1. Ag<sub>3</sub>Al<sub>5</sub>Ba [Cmcm]: DFT-r2SCAN volume 21 Å³ per atom
2. F<sub>11</sub>Li<sub>4</sub>Mn<sub>3</sub>O [P1]: r2SCAN+U volume 10 Å³ per atom
3. Zr5Ge2Sb2 [Cmcm]: DFT-r2SCAN volume 20 Å³ per atom
4. N<sub>2</sub>TaZr [P4/mmm]: r2SCAN+rVV10 volume 11 Å³ per atom
5. Cd<sub>2</sub>HgSSe<sub>2</sub> [Cmc2<sub>1</sub>]: HSEsol volume 27 Å³ per atom
6. NNi<sub>20</sub>Si<sub>12</sub> [P-31m], spin-unpolarized: DFT-r2SCAN volume 11 Å³ per atom
7. Ir<sub>7</sub>N<sub>16</sub>Ti [P1]: DFT-r2SCAN volume 9 Å³ per atom
8. BeS<sub>5</sub>Zn<sub>4</sub> [I-4]: DFT-HSE06 volume 19 Å³ per atom
9. AgC<sub>2</sub>O<sub>2</sub> [P2<sub>1</sub>/c]: r2SCAN+rVV10 volume 12 Å³ per atom
10. S<sub>2</sub>Sc<sub>3</sub> [R-3m]: DFT-r2SCAN volume 20 Å³ per atom
11. YZr3N4 [Pm-3m]: DFT-r2SCAN volume 13 Å³ per atom
12. Ti4VGa3 [I4/mmm]: DFT-r2SCAN volume 15 Å³ per atom
13. BPrPt<sub>4</sub> [P6/mmm]: DFT-r2SCAN volume 17 Å³ per atom
14. B<sub>2</sub>NiO<sub>6</sub>Sn [R-3]: DFT-HSE06 volume 9 Å³ per atom
15. Cu3Ta14S24 [P1]: r2SCAN+rVV10 volume 18 Å³ per atom
16. Nb<sub>5</sub>Te<sub>4</sub> [I4/m]: DFT-r2SCAN volume 22 Å³ per atom [lab value: volume 21.63 Å³/atom (diffraction)]